{"formula": "Ag5PS4Cl2", "sg": "Amm2", "xc": "PBEsol", "a [Å]": 7.305, "b lattice parameter [Å]": 11.11, "c-axis lattice parameter [Å]": 6.068, "ρ_calc [g/cm3]": 5.190, "average nearest-neighbour interatomic distance [Å]": 2.321, "experiment": "a = 7.409, b = 11.143, c = 6.258 Å (diffraction, on the paper's own axes)"}
{"formula": "MgInAlO4", "sg": "R3m", "case": "at 1.5 GPa", "xc": "PBE", "a [Å]": 3.306, "c-axis lattice parameter [Å]": 25.32, "ρ_calc [g/cm3]": 4.784, "average nearest-neighbour interatomic distance [Å]": 1.954, "d_min(Al–first shell) [Å]": 1.866, "distance from Al to its farthest first-shell neighbor [Å]": 1.909}
{"formula": "In5Cl9", "sg": "R-3c", "case": "at 3 GPa", "xc": "vdW-DF2", "effective mass of electrons [m_e]": 0.59}
{"formula": "ordered Zr0.25Ti0.75Si", "sg": "Pm", "xc": "PBE", "mean atomic volume [Å^3/atom]": 15.7}
{"formula": "CuSbS2", "sg": "Pnma", "case": "sheared by +3.6% between the [100] and [001] axes", "xc": "PBEsol", "average nearest-neighbour interatomic distance [Å]": 2.322, "d_min(S–first shell) [Å]": 2.256, "distance from S to its farthest first-shell neighbor [Å]": 2.487}
{"formula": "ordered Sc0.25In0.75N", "sg": "Pm-3m", "xc": "PET-OMAD-S (machine-learned potential)", "longitudinal acoustic velocity (polycrystalline average) [km s⁻¹]": 6.592, "polycrystalline transverse sound velocity [km s⁻¹]": 3.789, "Θ_D (elastic) [K]": 543.3}
{"formula": "MoSe2", "case": "sheet, uniaxial ΔL/L_0 = -1.2% along the in-plane direction orthogonal to a shortest lattice vector", "xc": "PBEsol", "average nearest-neighbour interatomic distance [Å]": 2.506, "vertical height h between the lowest and highest atoms [Å]": 3.340, "d_min(Mo–first shell) [Å]": 2.506, "distance from Mo to its farthest first-shell neighbor [Å]": 2.515, "in-plane transverse strain [%]": 0.268}
{"formula": "Ga8Se5S3", "sg": "Cm", "case": "-3.6% biaxial strain in the (100) plane", "xc": "PBE+D3(BJ)", "computed minimum direct band gap [eV]": 1.590}
{"formula": "Sb2OTe2", "case": "sheet, in-plane ε_xx = ε_yy = -1.5%", "xc": "PBE", "computed band gap E_g [eV]": 0.78}
{"formula": "TiSiO4", "sg": "I41md", "xc": "LDA", "computed minimum direct band gap [eV]": 1.426}
{"formula": "rock-salt NbC", "sg": "Fm-3m", "xc": "LDA", "mean atomic volume [Å^3/atom]": 10.9, "experiment": "volume 11.16 Å³/atom (diffraction)"}
{"formula": "ZrI4", "sg": "C2/c", "case": "-1.5% equibiaxial strain in (001)", "xc": "PBE+D3(BJ)", "computed band gap E_g [eV]": 1.54}
{"formula": "γ′-Ni4N", "xc": "SCAN", "electronic density of states near the Fermi level (within about 0.2 eV) [states/eV per atom]": 0.792, "spin polarisation in the vicinity of the Fermi level [%]": -48.54, "largest single-site spin moment (m_max) [μ_B]": 0.873}
{"formula": "TaPb2ScO6", "sg": "Pmm2", "case": "+2% biaxial strain parallel to (001), zero out-of-plane strain", "xc": "PBEsol", "effective mass of electrons [m_e]": 0.32}
{"formula": "LiScF4", "sg": "R-3m", "case": "+3% shear strain between [0001] and [1-100]", "xc": "PBEsol", "remark": "doubtful", "m_h* (harmonic average over directions) [m_e]": 2.265}
{"formula": "MoNb", "sg": "Pm-3m", "xc": "PBE", "mean atomic volume [Å^3/atom]": 16.8}